Simulation summary

BaPr$_{2}$NiO$_{5}$ in Immm
functional: Boltzmann equation in r²SCAN+U
mean relative phonon linewidth at 300 K (r2SCAN+U): 9.6 %

beta-nickel(II) oxalate
functional: Boltzmann equation in r²SCAN+U
relative contribution of phonon coherences to the lattice thermal conductivity at 300 K (BTE, r2SCAN+U): 3.35 %
average phonon linewidth-to-frequency ratio at 300 K from the Boltzmann transport equation with r2SCAN+U: 1.63 %

AgMg$_{2}$InSe$_{4}$ in Cm
functional: AMSET without the carriers' screening of phonons (r²SCAN's bands fitted to HSE06's, with spin-orbit coupling)
μ$_{e}$ (AMSET, 600 K): 79 cm²/(V s)
(S²σ)_max (n-type, T = 600 K, AMSET): 3.4 μW/(cm K²)
Seebeck coefficient calculated with AMSET at 600 K and an electron concentration of 10¹⁹ cm⁻³: -179 μV K⁻¹
peak dimensionless figure of merit for electron carriers at 600 K with an assumed phonon thermal conductivity κ$_{ph}$: 0.17
electron drift mobility along the second-best axis at T = 600 K from AMSET: 80 cm²/(V s)
polar optical phonon scattering rate of electrons in the pure crystal at 600 K: 113.3 per ps

YPt$_{2}$In in P6$_{3}$/mmc
functional: DFT-r2SCAN
crystallographic density D$_{x}$: 12.22 g/cc
formation energy with respect to competing phases: -26 meV/atom
cohesive energy (E$_{coh}$): 5.54 eV atom⁻¹
D(E$_{F}$): 0.56 per eV per atom

Al$_{2}$AsP in P$\bar{4}$m2
functional: r²SCAN+rVV10
crystallographic density D$_{x}$: 3.08 g/cc
formation energy with respect to competing phases: 6 meV/atom
cohesive energy (E$_{coh}$): 4.19 eV atom⁻¹

Hf$_{6}$In$_{2}$N (100) surface in Fm$\bar{3}$m
functional: DFT-r2SCAN
surface energy per unit area: 1.74 J/m2

Cd$_{4}$Te$_{3}$S in Pmn2$_{1}$
functional: r²SCAN+rVV10
formation energy from the elements: -0.57 eV atom⁻¹

Sc$_{6}$WO$_{12}$ in R$\bar{3}$
functional: DFT-r2SCAN
atomic volume: 11.3 A^3/atom
lab value: volume = 11.64 Å³/atom (diffraction)

Tl2SeBr4Cl2 in I4/mmm
functional: HSEsol
calculated band gap: 2.49 eV

Ba2CaRh in C2/m
functional: r²SCAN+rVV10
G-modulus: 6 GPa
Young's modulus (Y): 17 GPa

Mg$_{5}$Te$_{4}$S in I$\bar{4}$
functional: r²SCAN+rVV10
crystallographic density D$_{x}$: 3.57 g/cc
formation energy with respect to competing phases: 28 meV/atom
cohesive energy (E$_{coh}$): 3.35 eV atom⁻¹

Au$_{3}$TiTe$_{4}$ in P$\bar{4}$3m
functional: r²SCAN+rVV10
formation energy from the elements: -0.30 eV atom⁻¹